First-principles data

| formula | space group | case | theory | remark | result | lab value |
|---|---|---|---|---|---|---|
| Cu₂O | #224 | - | GGA-PBE | - | computed maximum gap around the Fermi energy 0.598 eV; computed E_LUMO − E_HOMO 0.598 eV | band gap = 2.17 eV (cuprite, single crystal, 1.2 K, optical absorption) |
| Al₂AsSb | #156 | neutral arsenic-on-aluminum antisite defect (site 6 of 6), 48-atom cell | r2SCAN meta-GGA | - | computed maximum gap around the Fermi energy 0.237 eV; computed E_LUMO − E_HOMO 0.237 eV | - |
| B2NP | R3m | Si substituting for P, 1 in 7 | GGA-PBE | doubtful | computed maximum gap around the Fermi energy 0.312 eV | - |
| InGa₂As₃ | #8 | neutral gallium-on-indium antisite defect, 30-atom cell | PBE0@PBE | - | computed maximum gap around the Fermi energy 1.576 eV; computed E_LUMO − E_HOMO 1.576 eV | - |
| ε-InSe | P-6m2 | neutral H interstitial, under -2% of biaxial strain in the (0001) plane, 32-atom cell | revPBE+D3(BJ) | doubtful: the moment doesn't fit the electron count, so bands are partly filled on this k-mesh | computed maximum gap around the Fermi energy 0.587 eV; computed E_LUMO − E_HOMO 0.000 eV | undoped InSe (P-6m2): band gap = 1.31 eV (4 K, near-band-edge photoluminescence peak) |
| α-MnSO₄ | - | substitutional nitrogen on the oxygen site (3-fold site), 12.5% N | r2SCANh | - | computed maximum gap around the Fermi energy 1.605 eV; computed E_LUMO − E_HOMO 0.000 eV; net μ_spin per cell 9 μ_B; maximum local spin moment 4.271 μ_B | - |
| normal spinel Zn₂SnO₄ | - | neutral zinc-on-tin antisite defect, 28-atom cell | r2SCAN meta-GGA | doubtful: the moment doesn't fit the electron count, so bands are partly filled on this k-mesh | computed maximum gap around the Fermi energy 1.099 eV; computed E_LUMO − E_HOMO 0.000 eV | - |
| gamma-Mg₂SiO₄ | - | neutral silicon vacancy, 28-atom cell | HSE06@PBE | - | computed maximum gap around the Fermi energy 5.118 eV; computed E_LUMO − E_HOMO 5.118 eV | undoped Mg2SiO4 (forsterite, Pnma): band gap = 8.8 eV (298 K, approximate value) |
| Cd₃Hg₂S₃Se₂ | #160 | neutral selenium vacancy (next to 4 Cd), 40-atom cell | GGA-PBE | - | computed maximum gap around the Fermi energy 0.238 eV; computed E_LUMO − E_HOMO 0.238 eV | - |
| Ga₃Al₃As₅Sb | #156 | - | PBE0 | doubtful | computed maximum gap around the Fermi energy 1.197 eV | - |
| TaMo₂ReS₈ | #25 | - | HSE06 hybrid DFT | - | computed maximum gap around the Fermi energy 1.114 eV; computed E_LUMO − E_HOMO 1.114 eV | - |
| ilmenite CdSnO3 | R-3 | - | GGA-PBE | - | computed maximum gap around the Fermi energy 1.353 eV; computed E_LUMO − E_HOMO 1.353 eV | band gap = 3.07 eV (ilmenite) |
| HfSiC₂ | #36 | substitutional antimony on the silicon site, under +1.5% of biaxial strain in the (10-10) plane (on the ordered crystal's own axes), 1 in 8 | r2SCAN meta-GGA | - | computed maximum gap around the Fermi energy 1.096 eV; computed E_LUMO − E_HOMO 0.000 eV | - |
| GaAl₂N₃ | #156 | under +2% of biaxial strain in the (0001) plane ({111} on the underlying cubic axes) | DFT-LDA | - | computed maximum gap around the Fermi energy 2.681 eV; computed E_LUMO − E_HOMO 2.681 eV | GaAl2N3 (alloy, P63mc): band gap = 4.87 eV (film, optical transmittance and reflectance) |
| SnSi₃C₄ | #215 | substitutional gallium on the tin site, 1 in 8 | PBE+D3(BJ) | - | computed maximum gap around the Fermi energy 1.771 eV; computed E_LUMO − E_HOMO 0.000 eV | - |
| TiSnS₃Se | #156 | - | HSE06 hybrid DFT | - | computed maximum gap around the Fermi energy 0.561 eV; computed E_LUMO − E_HOMO 0.561 eV | - |
| In₂GaAlN₄ | #156 | neutral gallium-on-indium antisite defect (site 2 of 2), 32-atom cell | PBEsol+D3 | - | computed maximum gap around the Fermi energy 0.689 eV; computed E_LUMO − E_HOMO 0.689 eV | - |
| MgZn₄O₅ | #160 | - | HSE03 | - | computed maximum gap around the Fermi energy 2.335 eV; computed E_LUMO − E_HOMO 2.335 eV | Zn0.8Mg0.2O (alloy, wurtzite, P63mc): optical gap = 3.75 eV (film, 300 K, nominal composition, Mg fraction 0.1725 by EDX, Tauc plot of absorption) |
| Ge₂SiN₄ | #6 | substitutional oxygen on the nitrogen site (site 2 of 8), 12.5% O | HSE06 hybrid DFT | - | computed maximum gap around the Fermi energy 2.078 eV; computed E_LUMO − E_HOMO 0.692 eV; net μ_spin per cell 0.990 μ_B; maximum local spin moment 0.347 μ_B | - |
| Zn₆SSe₅ | #1 | substitutional nitrogen on the selenium site (site 2 of 5), 1 in 10 | r2SCAN meta-GGA | - | computed maximum gap around the Fermi energy 1.891 eV; computed E_LUMO − E_HOMO 0.000 eV | - |
| Al₂PAs | #160 | neutral aluminum-on-phosphorus antisite defect, under +4.5% of biaxial strain in the (0001) plane ({111} on the underlying cubic axes), 28-atom cell | PBEsol+D3(BJ) | - | computed maximum gap around the Fermi energy 0.548 eV; computed E_LUMO − E_HOMO 0.351 eV | - |
| Na₂Zn₃Te₄ | #215 | - | GGA-PBE | - | computed maximum gap around the Fermi energy 1.172 eV; computed E_LUMO − E_HOMO 1.172 eV | - |
| TaAsO₅ | #129 | - | r2SCAN0 | - | computed maximum gap around the Fermi energy 6.201 eV; computed E_LUMO − E_HOMO 6.201 eV | - |
| Zn4SSeTe2 | Amm2 | - | HSE06@PBE | - | computed maximum gap around the Fermi energy 1.636 eV; computed E_LUMO − E_HOMO 1.636 eV | - |